{"compound": "Pt4S3Se3Te2", "space_group": "Pm", "system": "+0.8% uniaxial strain along [010]", "method": "DFT-PBEsol", "unit-cell edge length a [Å]": 5.034, "unit-cell parameter b [Å]": 3.779, "lattice constant c [Å]": 12.94, "mass density [g/cm3]": 9.232, "mean nearest-neighbour (NN) spacing [Å]": 2.469, "shortest center-to-vertex distance in the Pt coordination polyhedron [Å]": 2.386}
{"compound": "Cu-Ni-Sn compound Cu₂NiSn", "space_group": "Amm2, no. 38", "system": "under uniaxial strain of +0.75% in the [100] direction", "method": "DFT-PBEsol", "unit-cell edge length a [Å]": 4.284, "unit-cell parameter b [Å]": 5.416, "lattice constant c [Å]": 9.190, "mass density [g/cm3]": 9.484, "mean nearest-neighbour (NN) spacing [Å]": 2.563, "shortest center-to-vertex distance in the Cu coordination polyhedron [Å]": 2.509}
{"compound": "FePt2Al", "space_group": "P4/mmm", "method": "DFT-PBE", "unit-cell edge length a [Å]": 3.819, "lattice constant c [Å]": 7.907}
{"compound": "Hf₄Mo₂BN", "space_group": "P3̄m1, no. 164", "system": "under 4 GPa pressure", "method": "DFT-PBE", "unit-cell edge length a [Å]": 3.170, "lattice constant c [Å]": 14.43, "mass density [g/cm3]": 12.31, "mean nearest-neighbour (NN) spacing [Å]": 2.443, "shortest center-to-vertex distance in the B coordination polyhedron [Å]": 2.343, "distance from B to its farthest first-shell neighbor [Å]": 2.343}
{"compound": "ordered GaP₀.₂As₀.₈", "space_group": "R3m, no. 160", "system": "-1% (0001) biaxial strain", "method": "DFT-PBE", "unit-cell edge length a [Å]": 3.990, "lattice constant c [Å]": 49.55, "mass density [g/cm3]": 4.952, "mean nearest-neighbour (NN) spacing [Å]": 2.441, "shortest center-to-vertex distance in the P coordination polyhedron [Å]": 2.387, "distance from P to its farthest first-shell neighbor [Å]": 2.425}
{"compound": "Na₄TeO₅", "space_group": "P1̄, no. 2", "system": "+1.2% (001) biaxial strain", "method": "DFT-PBEsol", "unit-cell edge length a [Å]": 5.774, "unit-cell parameter b [Å]": 5.807, "lattice constant c [Å]": 8.507, "mass density [g/cm3]": 3.955, "mean nearest-neighbour (NN) spacing [Å]": 2.103, "shortest center-to-vertex distance in the O coordination polyhedron [Å]": 1.913, "lab value": "Na4TeO5 (P-1): a = 5.563, b = 5.714, c = 8.462 Å (on the paper's own axes)"}
{"compound": "ordered Ge₀.₂₅Si₀.₇₅O₂", "space_group": "C2, no. 5", "system": "under 9 GPa pressure", "method": "DFT-PBEsol", "unit-cell edge length a [Å]": 6.530, "unit-cell parameter b [Å]": 6.493, "lattice constant c [Å]": 6.254, "mass density [g/cm3]": 3.568, "mean nearest-neighbour (NN) spacing [Å]": 1.629, "mean Ge-site bond distance (CN = 4) [Å]": 1.738}
{"compound": "ordered ZnS₀.₆Te₀.₄", "space_group": "C2, no. 5", "system": "under uniaxial strain of +3% in the [010] direction", "method": "DFT-PBEsol", "unit-cell edge length a [Å]": 12.44, "unit-cell parameter b [Å]": 5.804, "lattice constant c [Å]": 8.801, "mass density [g/cm3]": 5.001, "mean nearest-neighbour (NN) spacing [Å]": 2.391, "shortest center-to-vertex distance in the S coordination polyhedron [Å]": 2.335}
{"compound": "lithium silver fluoride (LiAgF₂)", "space_group": "I4₁/amd, no. 141", "method": "DFT (LDA)", "unit-cell edge length a [Å]": 4.496, "lattice constant c [Å]": 8.893, "mass density [g/cm3]": 5.647, "mean nearest-neighbour (NN) spacing [Å]": 1.958}
{"compound": "wurtzite LiCl", "method": "DFT-PBE", "unit-cell edge length a [Å]": 3.923, "lattice constant c [Å]": 6.278, "mass density [g/cm3]": 1.683, "mean nearest-neighbour (NN) spacing [Å]": 2.385, "shortest center-to-vertex distance in the Li coordination polyhedron [Å]": 2.385, "distance from Li to its farthest first-shell neighbor [Å]": 2.391, "lab value": "LiCl (P63mc): a = 3.852, c = 6.118 Å (film, 223 K, powder X-ray diffraction); LiCl (rock-salt, Fm-3m): density = 2.068 g/cm³ (298 K)"}
{"compound": "strontium zirconium tin oxide (Sr₂ZrSnO₆)", "space_group": "P4/m, no. 83", "system": "-0.5% (110) biaxial strain", "method": "DFT-PBEsol", "unit-cell edge length a [Å]": 5.704, "lattice constant c [Å]": 4.136, "mass density [g/cm3]": 5.938, "mean nearest-neighbour (NN) spacing [Å]": 2.167, "shortest center-to-vertex distance in the Sn coordination polyhedron [Å]": 2.042, "distance from Sn to its farthest first-shell neighbor [Å]": 2.068}
{"compound": "cadmium manganese tantalum oxide (CdMnTa₂O₇)", "space_group": "Ima2, no. 46", "method": "PBE+U", "unit-cell edge length a [Å]": 7.408, "unit-cell parameter b [Å]": 10.45, "lattice constant c [Å]": 7.409}
{"compound": "4H diamond (C)", "space_group": "P6₃/mmc, no. 194", "system": "under uniaxial strain of -0.8% in the [0001] direction", "method": "DFT-PBEsol", "unit-cell edge length a [Å]": 2.508, "lattice constant c [Å]": 8.205, "mass density [g/cm3]": 3.570, "mean nearest-neighbour (NN) spacing [Å]": 1.531, "shortest center-to-vertex distance in the C coordination polyhedron [Å]": 1.526, "distance from C to its farthest first-shell neighbor [Å]": 1.551, "lab value": "unstrained C (hexagonal diamond (lonsdaleite, 2H), P63/mmc): density = 3.52 g/cm³ (theoretical density from lattice constants)"}
{"compound": "scandium gallium oxide (ScGaO₃)", "space_group": "Pnma, no. 62", "system": "under uniaxial strain of -1.5% in the [001] direction", "method": "DFT-PBE", "unit-cell edge length a [Å]": 5.380, "unit-cell parameter b [Å]": 7.694, "lattice constant c [Å]": 4.980, "mass density [g/cm3]": 5.242, "mean nearest-neighbour (NN) spacing [Å]": 1.990, "shortest center-to-vertex distance in the Ga coordination polyhedron [Å]": 1.952}
{"compound": "wurtzite MgO", "space_group": "P6₃mc, no. 186", "system": "under uniaxial strain of +1.6% in the [0001] direction", "method": "DFT-PBEsol", "unit-cell edge length a [Å]": 3.286, "lattice constant c [Å]": 5.103, "mass density [g/cm3]": 2.806, "mean nearest-neighbour (NN) spacing [Å]": 1.977, "shortest center-to-vertex distance in the Mg coordination polyhedron [Å]": 1.977, "distance from Mg to its farthest first-shell neighbor [Å]": 1.995, "lab value": "unstrained MgO (periclase, Fm-3m): density = 3.6 g/cm³ (specific gravity)"}
{"compound": "ZrSnSSe₃", "space_group": "P3m1, no. 156", "system": "+1% (0001) biaxial strain", "method": "PBE+D3(BJ)", "unit-cell edge length a [Å]": 3.797, "lattice constant c [Å]": 11.90, "mass density [g/cm3]": 5.350, "mean nearest-neighbour (NN) spacing [Å]": 2.670, "shortest center-to-vertex distance in the Se coordination polyhedron [Å]": 2.717, "distance from Se to its farthest first-shell neighbor [Å]": 2.718}